Simulation summary

Q: What does r²SCAN give for ReOs (Pmma) (no spin)?
A: The volume per atom is 14 A^3/atom.

Task: estimate the r²SCAN result for Ta2CoB2 (Immm).
Answer: volume per atom 11 A^3/atom

Task: estimate the r²SCAN result for Ca2FeO4 (Cmce).
Answer: volume per atom 12 A^3/atom

Task: estimate the r²SCAN result for K2Mn3P3 (Imm2).
Answer: volume per atom 22 A^3/atom

Task: estimate the r2SCAN+rVV10 result for Sr5As3H (P63/mcm).
Answer: volume per atom 27 A^3/atom
In experiments on it, the volume is 27.93 Å³/atom (diffraction).

Task: estimate the r²SCAN result for YMnIn (Cmcm).
Answer: volume per atom 23 A^3/atom

Task: estimate the HSEsol result for Na2TiN2 (P42/mcm).
Answer: volume per atom 18 A^3/atom

Task: estimate the r²SCAN result for Ba3Al4 (Immm).
Answer: volume per atom 36 A^3/atom

Q: What does r2SCAN+rVV10 give for Tl2BrCl (Fd-3m)?
A: The volume per atom is 34 A^3/atom.

Q: What does r²SCAN give for CsNaBe2F6 (I4/mmm)?
A: The volume per atom is 16 A^3/atom.

Task: estimate the r²SCAN result for Na3MnSb2 (I-42d).
Answer: volume per atom 29 A^3/atom

Task: estimate the r²SCAN result for Ag5(HF2)2F8 (C2/m).
Answer: volume per atom 13 A^3/atom